r2SCAN+rVV10 predicts that trigonal lithium manganese oxide Li$_{14}$Mn$_2$O$_9$ (P-3) has a magnetization M of 0.4 μB/atom.
DFT-PBEsol predicts that IrNi5 (C2/m) (-0.8% uniaxial strain along [001]) has an atomic volume of 11 Å³ per atom.
DFT-PBEsol gives tetragonal Ge$_2$Cd$_2$STe$_3$ (P4/mmm) a DOS near E$_F$ (about ±0.2 eV) of 0.236 states/eV per atom.
PBEsol0 gives LiAlW2O8 (P-3m1) a calculated band gap of 6.9 eV.
DFT-PBEsol predicts that orthorhombic intermetallic Cu$_3$Al$_2$Sn (Amm2) has an atomic volume of 15 Å³ per atom.
PET-OMat-S (machine-learned potential) gives tetragonal intermetallic NbVNi$_{12}$In$_2$ (I4/mmm) an atomic volume of 12 Å³ per atom.
SG4 gives trigonal hafnium zirconium selenide HfZr$_2$Se$_6$ (P-31c) (remark: doubtful) a direction-averaged optical dielectric constant of 12.60 and a static refractive index n(0) averaged over directions of 3.550.
WC predicts that RuO2 (P42/mnm) (+1% biaxial strain in the (110) plane) has a calculated band gap of 0.0 eV. When unstrained RuO2 (P42/mnm) is measured, the band gap is 0 eV (a metal, no gap).
DFT-HSE06 gives monoclinic lanthanum ruthenium lead silicide LaRuPbSi (P2$_1$/m) ([010] axis strained by +2%, remaining dimensions unchanged) a DOS near E$_F$ (about ±0.2 eV) of 0.292 states/eV per atom, an E$_{strained}$ − E$_{unstrained}$ of 4.523 meV atom⁻¹ and a uniaxial stress (tension positive) of 3.360 GPa.
DFT-PBEsol predicts that tetragonal intermetallic VFeNi$_2$ (P4/mmm) (-0.5% (001) biaxial strain) (remark: doubtful) has a unit cell dimension a of 3.435 angstrom, a cell parameter along the c axis of 3.667 angstrom, a mass density of 8.600 g cm⁻³, an average nearest-neighbor distance ⟨d$_{NN}$⟩ of 2.429 angstrom, a shortest bond length from V to its first coordination sphere of 2.429 angstrom and a maximum first-shell bond length around vanadium of 2.513 angstrom.
r2SCAN+D3(BJ) gives trigonal Zn$_3$SiS$_2$F$_6$ (P-3m1) a CBM effective mass of 0.45 m₀.
DFT-r2SCAN predicts that CaBePH (P3m1) has a Debye temperature (elastic) of 685.0 K.